Simulation summary

According to DFT-r2SCAN, SrAlInSnO6 (space group R3) (remark: doubtful) has a hole effective mass (harmonic mean over directions) of 2.315 m_0.
According to DFT-r2SCAN, LaSbO₄ (space group C2/c) has a volume per atom of 14.0 A^3/atom.
At the MS-B86bl level, Na₂ZnGeSeS₃ (space group Cm) shows a CBM effective mass of 0.29 m_0.
According to DFT-HSE06, Y₃RuAl₃Sn₂ (space group P6̄2m) has a calculated E_gap of 0.00 eV.
At the DFT-r2SCAN level, A15 Mo₃Ga (space group Pm3̄n) shows a crystal density of 9.828 g/cm³, an average nearest-neighbor distance of 2.545 Å, a unit-cell edge length a of 4.944 Å and an average distance from Ga to its 12 nearest neighbors of 2.764 Å. In experiments on it, a = 4.943 Å (β-W type).
According to r2SCAN-L, MoN (space group R3m) has a calculated E_gap of 0.00 eV. Experiment gives MoN (phase not stated) a band gap of 0 eV (a metal, no gap).
According to DFT-r2SCAN, Fe9Ge (space group C2/m) has a volume per atom of 11.8 A^3/atom.
At the PET-MAD-S 1.6 (machine-learned potential) level, CaCuO2 (space group P4/mmm) (remark: without LO-TO splitting) shows a highest Γ-point phonon frequency of 594 1/cm. In experiments on CaCuO2 (infinite-layer, P4/mmm), the highest zone-centre phonon is 573 cm⁻¹ (film, 300 K, infrared reflectivity).
At the DFT-HSE06 level, LaAgCdSb2 (space group P3m1) shows a calculated E_gap of 0.55 eV.
According to HSE03, HfTaSnSe₆ (space group P3m1) has a calculated E_gap of 0.00 eV.
At the r2SCAN+SOC level, Ti2ZrZn3 (space group P4/mmm) shows an enthalpy of formation of -0.26 eV atom⁻¹.
At the DFT-r2SCAN level, ScCuOS (space group P4/nmm) shows an enthalpy of formation of -2.11 eV atom⁻¹.
According to HSE06+D3, ScAgTe₂ (space group P4̄m2) has a volume per atom of 31.7 A^3/atom.
According to HSE06+D3, YHBr₂ (space group P6₃/mmc) (ε_biax = -1.2% in the (0001) plane) has a volume per atom of 22.1 A^3/atom.
According to DFT-HSE06, B11 TiAu has a calculated E_gap of 0.00 eV.
At the DFT-r2SCAN level, TaZnGa2 (space group P4/mmm) shows an enthalpy of formation of -0.09 eV atom⁻¹.
At the DFT (LDA) level, MoZn₂Al (space group P4/mmm) (+3% [100]/[001] shear strain) shows a density of electronic states g(E) within roughly 0.2 eV on either side of the Fermi level of 0.646 states/eV per atom, an average electron speed at the Fermi level of 3.378 10⁵ m/s, a strain energy of 4.247 meV/atom and a τ of 3.285 GPa.
According to PBEsol on HSE06 bands+SOC, SnS (space group P3m1) has a 300 K electron mobility averaged over x, y and z of 102.2 cm²/Vs, an electron mobility perpendicular to the c axis at room temperature of 113.9 cm²/Vs, an electron mobility parallel to c at room temperature of 78.85 cm²/Vs, an orientation-averaged mobility of holes at room temperature of 58.81 cm²/Vs, a hole mobility in the ab plane at room temperature of 29.29 cm²/Vs and a hole drift mobility μ_p (∥ c, T = 300 K) of 117.8 cm²/Vs. In the lab, SnS (Pnma) shows an electron mobility of 8.3 cm²/(V s) (polycrystal, n-type, grain-boundary scattering present), an electron mobility of 92 cm²/(V s) (single crystal, 1.7e+18 carriers per cm³, 298 K, n-type, S-deficient SnS1-x (Sn:S about 1:0.96)), a hole mobility of 90 cm²/(V s) (295 K) and a hole mobility of 15 cm²/(V s) (single crystal, 5e+18 carriers per cm³, along c, 300 K, p-type, approximate). In the lab, SnS (orthorhombic, Pnma) shows a hole mobility of 90 cm²/(V s) (single crystal, in the basal plane, 298 K, approximate).
At the DFT-r2SCAN level, PbSnSSe (space group R3m) shows a volume per atom of 27.0 A^3/atom.
According to MACE-MPA-0 (machine-learned potential), ZnCdSn₂O₆ (space group R3) has an enthalpy of formation of -1.61 eV atom⁻¹.
According to EAM (force field), WCoCuAl (space group P4mm) (remark: doubtful: it relaxed to a cell whose proportions differ from the given one's by over 8%) has a lowest ω_opt(Γ) (< 0 if imaginary) of 131.9 1/cm.
At the DFT-r2SCAN level, Y2PdAg (space group Amm2) shows a calculated E_gap of 0.00 eV.
At the DFT-PBEsol level, Sc₃ZnAl₃Si₂ (space group P6̄2m) shows a bulk modulus of 100 GPa.
According to DFT-r2SCAN, K₂Au₂ICl₃ (space group Cm) has a static relative permittivity of 4.3.